With GGA-PBE, we obtain for rhombohedral Li3Al2 (R-3m, No. 166) (+1% (0001) biaxial strain) a V/N of 16.6 Å³ per atom. With HSE06@PBE, we obtain for tetragonal BaSr2Sn3O9 (P4/mmm, No. 123) (+3% biaxial strain in (001), no Poisson relaxation) a calculated energy gap of 2.15 eV. With GGA-PBEsol, we obtain for ZrHf3O8 (C222) (+2% biaxial strain in the (010) plane) a mean in-plane stress σ_∥ (positive = tensile) of 5.740 GPa. With r2SCAN0, we obtain for tetragonal Na3V6N11 (P4bm, No. 100) a calculated lowest direct bandgap of 2.906 eV. Calculations on LuCuSn (P63mc) (+0.8% biaxial strain in the (10-10) plane) with SCAN yield a density of electronic states g(E) within roughly 0.2 eV on either side of the Fermi level of 0.136 states/eV per atom. With GGA-PBEsol, we obtain for PbCdSe2 (P3m1) a V/N of 32.8 Å³ per atom. Calculations on rhombohedral In4P2AsSb (R3m, No. 160) (+1.6% biaxial strain in (0001), no Poisson relaxation) with GFN1-xTB (tight binding) yield an energy relative to the unstrained structure of 5.608 meV per atom and a mean in-plane stress σ_∥ (positive = tensile) of 1.886 GPa. Calculations on monoclinic ordered SnS0.25Se0.75 (Pm, No. 6) (-1% [001] uniaxial strain) with GGA-PBE yield a calculated energy gap of 0.59 eV. In the lab, unstrained SnS0.25Se0.75 (alloy, Pnma) shows a band gap of 0.94 eV (300 K). Calculations on cubic WCo2 (Fd-3m, No. 227) with r²SCAN (remark: doubtful) yield an E_f of 0.08 eV atom⁻¹. Calculations on orthorhombic Ta2NbW3 (Cmmm, No. 65) (-1% (001) biaxial strain) with GGA-PBE yield a density of electronic states g(E) within roughly 0.2 eV on either side of the Fermi level of 0.737 states/eV per atom. With r²SCAN, we obtain for trigonal Al6PAs3Sb2 (P3m1, No. 156) (under 2 GPa pressure) a conduction-band effective mass of 0.18 m_e. With PET-MAD-S 1.6+D3(BJ) (machine-learned potential), we obtain for Bi2S3 (R-3m) a wavenumber of the lowest-lying optical phonon at the Brillouin zone centre (negative if imaginary) of 41.51 cm-1. With r²SCAN, we obtain for tetragonal V2O5 (I4/mmm, No. 139) a density of electronic states g(E) within roughly 0.2 eV on either side of the Fermi level of 0.248 states/eV per atom. Calculations on tetragonal MnFePd6 (P4/mmm, No. 123) with optB86b-vdW yield a density of electronic states g(E) within roughly 0.2 eV on either side of the Fermi level of 0.747 states/eV per atom, a degree of spin polarisation around E_F of -14.34 % and a highest spin moment of any atom of 3.821 Bohr magnetons. Calculations on monoclinic ordered Ge0.5Si4.5C (Cm, No. 8) (+3% (010) biaxial strain) with PET-OMAD-S (machine-learned potential) yield a V/N of 17.1 Å³ per atom. Calculations on rhombohedral MgHgZn3S5 (R3m, No. 160) with GGA-PBEsol yield a V/N of 21.1 Å³ per atom.